HSE06@PBE predicts that orthorhombic CsAlBr₄(001) surface [No. 62] (10.3 Å thick) has an ionization energy of 7.8 eV. optB88-vdW predicts that the (111) surface of δ-TiH2 [Fm-3m] (7.7 Å film) has a N(E) within ~0.2 eV of E_F of 0.764 states/eV per atom. PET-OMAD-S (machine-learned potential) gives NbMoB4 [Immm] a transverse sound velocity v_t of the polycrystalline aggregate of 4.954 km/s and a Debye temperature derived from elastic moduli of 789.9 K. HSE06@PBE predicts that rhombohedral GaAlO₃(0001) surface [No. 148] (17.9 Å thick) has a calculated bandgap of 5.3 eV. Measurements on GaAlO3 (alloy, R-3c) find a band gap of 6.45 eV (film, XPS energy-loss onset). PBEsol gives Y(In)[0] (site 1 of 2) in trigonal Y₃ScIn₄Al₄N₁₂ [No. 156] (24-site supercell) an average outward movement of the atoms coordinating the defect site of 0.028 angstrom and a max. displacement of host atoms of 0.080 angstrom. SCAN predicts that Cd(Ga) in CuPt-ordered GaAlAs₂ [No. 160] (1 of 7 replaced) has a calculated widest gap in the density of states around E_F of 1.229 eV and a calculated gap between the highest occupied and lowest unoccupied levels of 0.000 eV. MACE-MPA-0 (machine-learned potential) gives V(Al)[0] (next to 4 P) in trigonal Ga₆Al₂P₇As [No. 156] (48 atoms per supercell, pure elements as reference) a defect formation enthalpy ΔH_f of 3.8 eV. PBE predicts that the (100) surface of Nb2Mo3 [C2/m] (6.5 Å film) has a surface energy per unit area of 3.0 J m-2. PBE gives MnAl2Te4 [I-42m] a maximum local spin moment of 4.164 Bohr magnetons. r2SCAN gives Cl substituting for S (site 1 of 3) in Zr2S3Te [P3m1] (under +3% of biaxial strain in the (0001) plane (on the ordered crystal's own axes), 1 in 12) (remark: doubtful: the average over energy may be far from the value at the Fermi level itself, and can even change the other way) a N(E) within ~0.4 eV of E_F of 0.397 states/eV per atom. PBEsol+D3(BJ) predicts that an isolated sheet of 4H-SnS₂ [No. 186] (1 layer thick) has a calculated lowest direct bandgap of 1.770 eV. In the lab, bulk SnS2 (CdI2 type, P-3m1) shows a smallest direct gap of 2.88 eV (single crystal, forbidden direct transitions, optical absorption). PET-OMAD-S (machine-learned potential) gives trigonal Li₂ZrN₂(101̄1) surface [No. 164] (10.0 Å thick) a surface energy per unit area of 2.3 J m-2. LDA gives the (100) surface of AgCuS [Cmcm] (7.8 Å film) (remark: doubtful: it includes the strain energy of another functional's geometry) a surface energy per unit area of 0.4 J m-2. AM05 predicts that Hᵢ[0] in orthorhombic Sn₂GeSiO₈ [No. 65] (24 atoms per supercell, pure elements as reference) (remark: doubtful: it includes the strain energy of another functional's geometry) has a defect formation enthalpy ΔH_f of 0.7 eV. mBJ gives C substituting for N (site 1 of 2) in BN [P-6m2] (7.14% C) a total spin moment per cell of 1 Bohr magnetons and a maximum local spin moment of 0.343 Bohr magnetons. optB88-vdW predicts that a (100)-oriented surface of TiO₂ (anatase) (3.8 Å thick) has an electron affinity (EA) of 5.1 eV. In experiments on TiO2 (anatase, I41/amd), the electron affinity is 4.2 eV. PBEsol gives Pb(Li) in half-Heusler LiZnP (1 of 16 replaced) (remark: doubtful: it includes the strain energy of another functional's geometry) an energy of substitution of 4.7 eV. PET-OMAD-S (machine-learned potential) gives monoclinic Be₃Cu(001) surface [No. 12] (6.4 Å thick) a surface energy per unit area of 2.2 J m-2. PBEsol predicts that V(Lu)[0] in fluorite-type LuH₂ [No. 225] (Lu-rich environment, 24 atoms per supercell) has a defect formation enthalpy ΔH_f of 3.7 eV. SevenNet-l3i5 (machine-learned potential) predicts that W(Mo) in hexagonal NbMoSe₄ [No. 187] (1 of 4 replaced) (remark: doubtful: it includes the strain energy of another functional's geometry) has an energy of substitution of 0.4 eV. PBEsol gives tetragonal NaLiLa₂Ti₄O₁₂ [No. 139] an average volume per atom of 11 A^3/atom. PET-OMAD-S (machine-learned potential) gives the (010) surface of ZrTiGe2 [Amm2] (3.9 Å film) a surface energy per unit area of 1.7 J m-2. PBEsol gives rhombohedral Si₃Ge₃N₈ [No. 166] a static dielectric constant ε_0 of 15. revPBE+D3(BJ) predicts that a neutral Se vacancy in a sheet of Al2SeS (36-atom cell) (remark: doubtful) has an ionization energy of 5.7 eV.